1. VMoO5 in P4/n: r2SCAN magnetic moment 0.14 μB/atom
2. NaCl-type HgTe: r2SCAN (remark: doubtful: it includes the strain energy of another functional's geometry) total energy with respect to the P3221 structure 99.60 meV atom⁻¹
3. NaFeO2 in P41212, started as P41212: PET-OMat-S (machine-learned potential) (remark: not the ground state) volume 14.6 Å^3/atom [experiment: NaFeO2 (Pna21): volume = 13.60 Å³/atom (diffraction)]
4. trigonal Al₆CoRu₃ in P3m1: SevenNet-l3i5 (machine-learned potential) (remark: without LO-TO splitting) highest phonon wavenumber at q = 0 (without LO–TO splitting) 373 cm^-1
5. hexagonal Zr₂NCl in P6̄m2, on the lattice of Ti2NCl: PBE density of states within about 0.2 eV of the Fermi energy 0.301 states/eV per atom, average electron speed at the Fermi level 4.700 10⁵ m/s
6. orthorhombic AlAgKF₅ in Pmmm, +3.38% shear strain between [001] and [100]: r²SCANh computed VBM–CBM gap 4.79 eV
7. monoclinic TaW₃GeSi₇ in Cm: PBEsol volume 13.8 Å^3/atom
8. tetragonal NbNaO₂S in P4/mmm, at 15 GPa: optB88-vdW hole effective mass (harmonic mean over directions) 0.217 m_0